First-principles data

Bi3PbBa2Sb2 in #65 by optB86b-vdW -> net spin moment 0.00 μ_B/atom
FeCo2PdN in P4/mmm by r²SCAN -> net spin moment 1.33 μ_B/atom
SrAlGeF in P3m1 by r²SCAN -> calculated E_gap 0.91 eV
Fe6BeB2 in I4/mcm by r²SCAN -> D_calc 7.11 g/cm^3, cohesive energy of the solid 5.11 eV per atom, Fermi-level density of states 0.451 per eV per atom
WKF7 in #160 by PBE -> V/N 20.6 Å3/atom
Sn3IrSr in #107 by PBE -> D_calc 7.99 g/cm^3, signed distance to the hull of all other phases (positive above) 12 meV per atom, cohesive energy of the solid 4.16 eV per atom, Fermi-level density of states 0.35 per eV per atom
Cs2Zn3S4 in Ccce by HSE06 -> net spin moment 0.00 μ_B/atom
HfK4S4 in #215 by HSEsol -> net spin moment 0.00 μ_B/atom
TiFe2 in I4/mmm by r²SCAN -> D_calc 6.71 g/cm^3, signed distance to the hull of all other phases (positive above) 101 meV per atom, cohesive energy of the solid 4.79 eV per atom, Fermi-level density of states 0.82 per eV per atom
GaAuCs in #121 by r²SCAN -> V/N 34.5 Å3/atom
Hf5Rh2Au4Sn6 in Cm by r²SCAN -> D_calc 11.11 g/cm^3, cohesive energy of the solid 5.04 eV per atom, Fermi-level density of states 0.602 per eV per atom
BaNiC2O6 in #148 by r²SCAN -> largest atomic magnetic moment 1.69 Bohr magnetons, μ_0M 0.00 T, energy by which FM order is favored over the best competing order -4.7 meV per magnetic atom
RuCrBa2O6 in #225 by r²SCAN -> net spin moment 0.00 μ_B/atom
orthorhombic perovskite CrLaO3, transition: Néel by r²SCAN+U fit to orders, mean field -> T_N^MF (total-energy mapping) 243 K
Sr3OsO6 in P21/c by PBE -> largest atomic magnetic moment 0.84 Bohr magnetons, μ_0M 0.00 T, magnitude of the spin polarization at the Fermi level 0.0 %, energy by which FM order is favored over the best competing order -4 meV per magnetic atom [experiment: Sr3OsO6 (cubic B-site-ordered double perovskite, Fm-3m): saturation moment per atom = 0.077 μB (film, 1.9 K, SQUID-VSM magnetometry)]
MoVLiCl6 in #149 by r²SCAN+U+rVV10 -> V/N 22.6 Å3/atom
Pb3Rb2O7 in #157 by HSE06 -> calculated lowest direct bandgap 1.81 eV
KAgFe2Te4 in P2 by r²SCAN+rVV10 -> D_calc 4.87 g/cm^3, signed distance to the hull of all other phases (positive above) 41 meV per atom, cohesive energy of the solid 3.31 eV per atom
Ni6FeMn in #123 by r²SCAN -> calculated E_gap 0.00 eV
NbCsB2O6 in #31 by r²SCAN+rVV10 -> net spin moment 0.00 μ_B/atom
CaMg4ZnP4 in P3m1 by r²SCAN+rVV10 -> static ε_r 16.6
VLi2Cl4 in #74 by r²SCAN+U+rVV10 -> D_calc 2.49 g/cm^3, signed distance to the hull of all other phases (positive above) 6 meV per atom
Pd3K2Te4 in #69 by r²SCAN -> E_form -0.71 eV per atom
chalcopyrite AlCuTe2 by PBE -> net spin moment 0.00 μ_B/atom
Be2B6ON6 in #166, without spin polarization by r²SCAN -> V/N 6.2 Å3/atom
YLiSiSe4 in #4 by r²SCAN -> V/N 25.0 Å3/atom
CdCaRb2Br6 in #225 by DD-RSH-CAM with spin-orbit coupling -> calculated E_gap 5.98 eV
cubic perovskite HgCsF3 by HSE06 -> E_form -2.07 eV per atom
CuCrF6 in R-3 by r²SCANh -> net spin moment 0.12 μ_B/atom
FeCa4O5 in #12 by r²SCAN+U+rVV10 -> calculated E_gap 2.87 eV
Li5AgO3 in R-3m by PBE -> D_calc 3.49 g/cm^3, signed distance to the hull of all other phases (positive above) 175 meV per atom, cohesive energy of the solid 3.61 eV per atom, Fermi-level density of states 0.15 per eV per atom
α-NaFeO2-type SrHfN2 in R-3m by PBE -> D_calc 8.44 g/cm^3, signed distance to the hull of all other phases (positive above) 25 meV per atom, cohesive energy of the solid 5.98 eV per atom